ordered In₀.₅Ga₀.₅Sb₀.₅As₀.₅ in R3m, rhombohedral was studied in SevenNet-0 (machine-learned potential) (remark: without LO-TO splitting), where its highest-frequency Γ mode without LO–TO splitting equals 195 cm-1.
HfVO₄ in P4̄m2, tetragonal was studied in PET-OMat-S (machine-learned potential) (remark: without LO-TO splitting), where its highest-frequency Γ mode without LO–TO splitting equals 670 cm-1.
Within GGA-PBEsol, Ag₃Sn in Pm3̄m, cubic (in the Pt₃Sn lattice) (remark: without LO-TO splitting) is found to have a highest-frequency Γ mode without LO–TO splitting of 202 cm-1.
Within PBE+D3(BJ), Al₄B₄N₄As₃P in P6̄m2, hexagonal (remark: without LO-TO splitting) is found to have a highest-frequency Γ mode without LO–TO splitting of 1003 cm-1.
Within optB86b-vdW, NbGa₂ in P6/mmm, hexagonal (remark: without LO-TO splitting) is found to have a highest-frequency Γ mode without LO–TO splitting of 213 cm-1.
Within GGA-PBE, VTaO₄ in R3̄m, rhombohedral (remark: without LO-TO splitting) is found to have a highest-frequency Γ mode without LO–TO splitting of 661 cm-1.
Within EAM (force field), Cr3Si-type Mo₃Pt (remark: without LO-TO splitting) is found to have a highest-frequency Γ mode without LO–TO splitting of 339 cm-1.
Within DFT-LDA, Si in Ia3̄, cubic (remark: without LO-TO splitting) is found to have a highest-frequency Γ mode without LO–TO splitting of 461 cm-1. Experimentally, Si (Fd-3m) has a highest zone-centre phonon of 521 cm⁻¹ (at room temperature, by Raman spectroscopy).
rock-salt MgSe (-0.75% axial strain in the [110] direction) was studied in r²SCAN (remark: without LO-TO splitting), where its highest-frequency Γ mode without LO–TO splitting equals 189 cm-1.
AlB2-type YB₂ (biaxial ε_∥ = +0.8%, (0001) plane) was studied in GGA-PBE (remark: without LO-TO splitting), where its highest-frequency Γ mode without LO–TO splitting equals 592 cm-1.
Within PET-MAD-S 1.6 (machine-learned potential), AgInSn in F4̄3m, cubic (remark: without LO-TO splitting) is found to have a highest-frequency Γ mode without LO–TO splitting of 131 cm-1.
Within PET-MAD-S 1.6 (machine-learned potential), MgAgZn₂ in Fm3̄m, cubic (under an applied pressure of 8 GPa) (remark: without LO-TO splitting) is found to have a highest-frequency Γ mode without LO–TO splitting of 291 cm-1.
AgBiAsI in R3m, rhombohedral was studied in DFT-LDA (remark: without LO-TO splitting), where its highest-frequency Γ mode without LO–TO splitting equals 181 cm-1.
Within PET-OMAD-S (machine-learned potential), Be₂Hf₂AlSb in P6̄m2, hexagonal (remark: without LO-TO splitting) is found to have a highest-frequency Γ mode without LO–TO splitting of 609 cm-1.
Pb3Si in P3m1 was studied in PBE+D3 (remark: without LO-TO splitting), where its highest-frequency Γ mode without LO–TO splitting equals 246 cm-1.
α-TiNBr (-3% axial strain in the [001] direction) was studied in PBE+D3(BJ) (remark: without LO-TO splitting), where its highest-frequency Γ mode without LO–TO splitting equals 638 cm-1.
Within GGA-PBE, Ga₂AlP₃ in Imm2, orthorhombic (sheared by +4.5% between the [001] and [100] axes) (remark: without LO-TO splitting) is found to have a highest-frequency Γ mode without LO–TO splitting of 432 cm-1.
Within DFT-LDA, MgZn₂S₃ in P3m1, trigonal ((0001) plane strained biaxially by +3%, remaining dimensions unchanged) (remark: without LO-TO splitting) is found to have a highest-frequency Γ mode without LO–TO splitting of 363 cm-1.
Within GGA-PBEsol, MgZn2 in Fd-3m (on the lattice of MgCu2) (remark: without LO-TO splitting) is found to have a highest-frequency Γ mode without LO–TO splitting of 358 cm-1.
Within CHGNet 0.3.0 (machine-learned potential), LaBiAl₂O₆ in I4̄2m, tetragonal (remark: without LO-TO splitting) is found to have a highest-frequency Γ mode without LO–TO splitting of 702 cm-1.
Within optB88-vdW, Sb₂Te₃ in R3̄m, rhombohedral (biaxial ε_∥ = +2%, (0001) plane) (remark: without LO-TO splitting) is found to have a highest-frequency Γ mode without LO–TO splitting of 149 cm-1. Experimentally, unstrained Sb2Te3 (R-3m) has a highest zone-centre phonon of 166.4 cm⁻¹ (Raman).
Within MACE-MPA-0 (machine-learned potential), In₅GaAlN₇ in R3m, rhombohedral (remark: without LO-TO splitting) is found to have a highest-frequency Γ mode without LO–TO splitting of 722 cm-1.
Li₃AuBr₄ in I4/mmm, tetragonal was studied in GGA-PBE (remark: without LO-TO splitting), where its highest-frequency Γ mode without LO–TO splitting equals 257 cm-1.
Sr₂MgReS₆ in Fm3̄m, cubic was studied in MACE-MPA-0 (machine-learned potential) (remark: without LO-TO splitting), where its highest-frequency Γ mode without LO–TO splitting equals 418 cm-1.